First-principles data

TaHfBa<sub>2</sub>O<sub>6</sub> (space group Fm-3m)
functional: PET-OMAD-S (machine-learned potential)
volume: 13.9 Å³ per atom

Ni2In3 (space group P-3m1), +1.6% uniaxial strain along [11-20]
functional: LDA
volume: 17.0 Å³ per atom
experimental value: unstrained Ni2In3 (P-3m1): volume 17.65 Å³/atom (diffraction)

TiMo (space group Amm2)
functional: r2SCAN
volume: 15.9 Å³ per atom

cinnabar-type HgO
functional: BLYP+D3(BJ)
volume: 17.2 Å³ per atom
experimental value: HgO (Imm2): volume 16.13 Å³/atom (diffraction)